| compound | space group | case | functional | remark | ω_max(Γ) [1/cm] | lab value |
|---|---|---|---|---|---|---|
| ScTiB4 | Immm | - | PBEsol | without LO-TO splitting | 866 | - |
| trigonal BaSi2 | - | (10-10) in-plane biaxial strain of +0.75% | HSE06 | without LO-TO splitting | 409 | BaSi2 (orthorhombic, Pnma): highest zone-centre phonon 486 cm⁻¹ (film, Raman microscopy) |
| cubic CaF2 | - | - | PET-OMAD-S (machine-learned potential) | without LO-TO splitting | 317 | highest zone-centre phonon 320 cm⁻¹ (fluorite, Raman spectroscopy) |
| tetragonal Ni2HfSi2 | I4/mmm, tetragonal | - | PBEsol | without LO-TO splitting | 520 | - |
| ZnTe | P6422 | +2.25% shear strain between [0001] and [1-100] | r2SCAN | without LO-TO splitting | 194 | unstrained ZnTe (F-43m): highest zone-centre phonon 176.8 cm⁻¹ (inelastic neutron scattering at room temperature) |
| tetragonal InCuRu | P4/nmm, tetragonal | - | r2SCAN | without LO-TO splitting | 256 | - |
| trigonal GaAl3AsBi3 | P3m1, trigonal | fixed GaAl3AsSb3 cell | MACE-MPA-0 (machine-learned potential) | without LO-TO splitting | 352 | - |
| rhombohedral Cu2InBa | R3m, rhombohedral | - | SevenNet-l3i5 (machine-learned potential) | without LO-TO splitting | 165 | - |